Calculated properties

* scandium tantalum oxide (ScTaO<sub>4</sub>) [P-1, triclinic], +1.5% uniaxial strain along [100]: HSEsol computed band gap 4.92 eV
* ordered In<sub>0.2</sub>Ga<sub>0.8</sub>Sb [R3m, rhombohedral]: r²SCAN (remark: doubtful: so small a gap may close between the k-points) computed band gap 0.03 eV
* ordered AlP<sub>0.75</sub>As<sub>0.25</sub> [Amm2, orthorhombic]: HSE06@PBE computed band gap 2.05 eV
* Li4SrCS [P-6m2]: LAK computed band gap 0.84 eV
* tin titanium molybdenum sulfide (SnTi<sub>2</sub>MoS<sub>8</sub>) [P3m1, trigonal], on the lattice of SnHf2MoS8: optB88-vdW computed band gap 0.00 eV
* AuTe₂Cl [No. 63]: r2SCAN+D3(BJ) computed band gap 0.00 eV
* cesium bismuth fluoride (CsBiF<sub>6</sub>) [R-3, rhombohedral], +1% biaxial strain in the (0001) plane: HSE06@PBE computed band gap 5.07 eV
* ordered AlAs<sub>0.5</sub>Sb<sub>0.5</sub> [P-4m2, tetragonal], -2% biaxial strain in the (001) plane: r²SCAN computed band gap 1.06 eV
* GeBiGaSe<sub>4</sub> [I-4m2, tetragonal], at 4 GPa: PBE computed band gap 0.00 eV
* palladium hafnium oxide (PdHfO<sub>3</sub>) [R-3, rhombohedral], +3% uniaxial strain along [0001]: r²SCAN computed band gap 0.00 eV
* WMoS4 [P-6m2], at 0.5 GPa: HSE06 computed band gap 1.32 eV [expt.: WMoS4 (alloy, P63/mmc) at ambient pressure: band gap 1.4 eV (photoluminescence at ambient conditions)]
* BiSb3S6, sheet: PBE computed band gap 1.57 eV
* In2CeAs2 [P-3m1]: r²SCAN computed band gap 0.00 eV
* ordered BaSi<sub>1.5</sub>Ge<sub>0.5</sub> [C2, monoclinic]: PBEsol computed band gap 0.00 eV
* NaSr<sub>2</sub>LaTi<sub>4</sub>O<sub>12</sub> [P-42m, tetragonal]: PBE computed band gap 1.85 eV
* Se<sub>5</sub>S [P1, triclinic], +2% uniaxial strain along [001], other dimensions held: GLLB-SC computed band gap 1.64 eV